1. La8Rh5Ag (I-4), zirconium on the lanthanum site (next to 1 Ag and 2 Rh), 1 out of 16: r2SCAN+SOC D(E) averaged from about 0.4 eV below to about 0.4 eV above E_F 0.683 states/eV per atom
2. Mg8SiGe3 (Pm-3m): r²SCAN atomic volume 21.3 Å³/atom
3. TiIrCoAl (P4mm), copper on the iridium site, 1 out of 8: mBEEF (remark: doubtful: it includes the strain energy of another functional's geometry) substitution energy E_sub 1.26 eV
4. YCuO3 (Pnma), Hf substituting for Y, 1 in 8: HSE06 calculated largest E_g near the Fermi energy 0.833 eV, calculated energy separation between the highest filled and lowest empty states 0.415 eV, net magnetic moment of the simulation cell (spin only) 1 Bohr magnetons, max. atomic spin moment m_s 0.408 Bohr magnetons
5. Hf3ZrN2 (C2/m), neutral hydrogen in an interstitial position, cell size N_atoms = 36: r2SCAN+rVV10 D(E) averaged from about 0.4 eV below to about 0.4 eV above E_F 0.574 states/eV per atom
6. Ag4Al3 (R3), neutral hydrogen in an interstitial position, 28-atom host supercell, Ag-rich regime: GGA-PBEsol E_form 0.68 eV
7. gamma-CuMoO4 (P-1), lithium on the copper site (site 1 of 3), 1 out of 6: r2SCAN+rVV10 net magnetic moment of the simulation cell (spin only) 4 Bohr magnetons, max. atomic spin moment m_s 0.698 Bohr magnetons
8. Y3Ag2Si4 (C2/m): GGA-PBEsol lowest zone-center optical phonon frequency (negative if imaginary) 57.70 cm⁻¹
9. Ba2Sr6Au (Fm-3m): WC (remark: doubtful) D(E) averaged from about 0.2 eV below to about 0.2 eV above E_F 1.260 states/eV per atom
10. Ba6IrPtAu2 (R3), mercury on the gold site (site 2 of 2), 12.5% Hg substitution: GGA-PBEsol D(E) averaged from about 0.4 eV below to about 0.4 eV above E_F 0.647 states/eV per atom
11. La4AsTe3(10-10) (R-3m), film 6.4 angstroms in thickness: rev-vdW-DF2 E_vac − E_F 3.14 eV
12. BaMgAg (I4/mmm): HSE06 D(E) averaged from about 0.4 eV below to about 0.4 eV above E_F 0.652 states/eV per atom
13. PtPdSn4 (P4/mmm), neutral Pd interstitial, 24-atom cell, from the pure elements: LAK (remark: doubtful: it includes the strain energy of another functional's geometry) E_form 1.04 eV
14. ScRh6Ga5 (Cmmm): PET-OMat-S (machine-learned potential) formation energy -0.77 eV atom⁻¹
15. Co3Ga2Al(110) (P4/mmm), film 6.0 angstroms in thickness: r²SCAN mean NN distance 2.416 Å, slab thickness between the outermost nuclei 4.358 Å, minimum interatomic distance 2.366 Å
16. CaAg2Cu9 (C2/m), neutral Ag-on-Cu antisite (site 1 of 3), 36-atom cell, from the pure elements: BEEF-vdW (remark: doubtful: it includes the strain energy of another functional's geometry) E_form 0.75 eV
17. TaRuCoZn(110) (F-43m), film 8.5 angstroms in thickness: BLYP D(E) averaged from about 0.2 eV below to about 0.2 eV above E_F 0.633 states/eV per atom
18. Fe3Al (Fm-3m), antimony on the aluminum site, 1 out of 8: r²SCAN D(E) averaged from about 0.4 eV below to about 0.4 eV above E_F 0.775 states/eV per atom, spin polarization around the Fermi energy -55.16 %, max. atomic spin moment m_s 2.688 Bohr magnetons
19. CsHSe (P21/m), (010) surface, 11.1 Å film: HSE06 calculated electronic band gap 3.56 eV
20. chalcopyrite ZnGeP2, magnesium on the zinc site, 1 out of 8: r²SCAN calculated largest E_g near the Fermi energy 1.472 eV, calculated energy separation between the highest filled and lowest empty states 1.472 eV; vs experiment: undoped ZnGeP2 (I-42d): band gap 2.0 eV (single crystal, absorption edge and electroreflectance)
21. Sc2SbTe (P4/mmm), (110) surface, 14.5 Å film: GGA-PBEsol D(E) averaged from about 0.2 eV below to about 0.2 eV above E_F 0.516 states/eV per atom
22. MnRhSb(110) (F-43m), film 8.5 angstroms in thickness: GGA-PBEsol net spin moment 1.26 Bohr magnetons per atom
23. NaZr2AsTe2 (R-3m), (11-20) surface, 4.0 Å film: HSE06 calculated minimum direct band gap 0.340 eV
24. ScIn2N3 (P3m1): GGA-PBEsol (remark: doubtful) directional harmonic mean hole mass ⟨1/m_h*⟩⁻¹ 0.711 mₑ